compound  space group  theory  cell volume per atom [Å3/atom]  experiment
delta1-MoN  -  r2SCAN+rVV10  10.0  MoN (P63mc): volume 10.01 Å³/atom (diffraction)
Cd2 O7 P2  No. 92  r2SCAN  11.7  Cd2 O7 P2 (P-1): volume 12.12 Å³/atom (292 K, diffraction)
ThSiS  I4/mmm  r2SCAN+rVV10  21.7  -
As1 Ba1 Se3  No. 14  r2SCAN+rVV10  28.8  -